{"compound": "Cs2La2ZnCdS6", "space_group": "Amm2", "method": "r2SCAN+D4", "mean clamped-ion dielectric constant": 4.313, "n_avg (long-wavelength limit, mean over directions)": 2.077}
{"compound": "SnPS₃", "space_group": "R3̄, no. 148", "method": "r2SCAN+rVV10", "lowest optical-branch frequency at the BZ center (negative for an imaginary mode) [cm-1]": 48.33}
{"compound": "LiSrSb", "space_group": "P6̄m2, no. 187", "method": "r²SCAN", "V/N [Å³ per atom]": 28.8, "experimental value": "LiSrSb (Pnma): volume = 27.29 Å³/atom (diffraction)"}
{"compound": "TiMoPt₆", "space_group": "P4/mmm, no. 123", "method": "LDA", "calculated energy gap [eV]": 0.00}
{"compound": "BeCdSn₂Sb₂As₂", "space_group": "Fmm2, no. 42", "method": "AM05", "remark": "doubtful: it includes the strain energy of another functional's geometry", "excess enthalpy over a mechanical mixture of I4̄2m BeCdSn₂As₄ and I4̄2m BeCdSn₂Sb₄ [meV atom⁻¹]": 21.94}
{"compound": "LiAgZnGeTe₄", "space_group": "I4̄, no. 82", "method": "r²SCAN", "remark": "doubtful", "electron band mass [m_e]": 0.26}
{"compound": "ZrNbC₂", "space_group": "R3̄m, no. 166", "method": "HSE06", "remark": "doubtful: it includes the strain energy of another functional's geometry", "ΔEf [eV atom⁻¹]": -0.88}
{"compound": "Ba₂Ag₂AsSb", "space_group": "P6̄m2, no. 187", "method": "HSE06", "calculated Eg (direct) [eV]": 0.371, "hole eff. mass (directional harmonic avg.) [m_e]": 0.092, "VRH shear modulus G [GPa]": 29.38, "Young's modulus (Voigt–Reuss–Hill average) [GPa]": 72.16, "elastic stiffness c11 [GPa]": 102.5, "elastic stiffness c12 [GPa]": 32.20}
{"compound": "Ac₄Se₃SCl₄", "space_group": "P4̄3m, no. 215", "method": "LAK", "remark": "doubtful: it includes the strain energy of another functional's geometry", "ΔEf [eV atom⁻¹]": -2.65}
{"compound": "WSTe", "space_group": "R3m, no. 160", "system": "+1% (0001) biaxial strain", "method": "r2SCAN+D3(BJ)", "a [angstrom]": 3.379, "lattice constant c [angstrom]": 39.86, "crystallographic density Dx [g/cm^3]": 8.686, "mean nearest-neighbour distance [angstrom]": 2.528, "shortest Te–neighbor distance in the first coordination shell [angstrom]": 2.708, "d_max from Te to its first coordination shell [angstrom]": 2.710}
{"compound": "Ni₂SnO₄", "space_group": "Fd3̄m, no. 227", "method": "r2SCAN+rVV10", "remark": "not the ground state", "magnetic moment [Bohr magnetons per atom]": 0.57}
{"compound": "potassium bifluoride", "space_group": "R3̄m, no. 166", "method": "PBEsol", "remark": "doubtful: two programs disagree under PBEsol; without LO-TO splitting", "maximum zone-center phonon frequency (no LO-TO splitting) [cm-1]": 1580, "experimental value": "KHF2 (I4/mcm): highest zone-centre phonon = 1450 cm⁻¹ (infrared absorption between 90 and 293 K)"}
{"compound": "Au₂ZnSiS₂Te₂", "space_group": "C2, no. 5", "method": "vdW-DF-C09", "electron band mass [m_e]": 0.26}
{"compound": "cadmium germanium nitride", "space_group": "I4̄2d, no. 122", "method": "TPSS", "calculated energy gap [eV]": 0.81}
{"compound": "rock-salt MgSe", "space_group": "Fm-3m", "system": "-3% uniaxial strain along [111]", "method": "LDA", "calculated Eg (direct) [eV]": 2.402, "experimental value": "unstrained MgSe (zinc blende, F-43m): band gap = 4.05 eV (300 K)"}
{"compound": "Mg₃Rh₂PtIn₃", "space_group": "P6̄2m, no. 189", "method": "MS2", "V/N [Å³ per atom]": 17.4}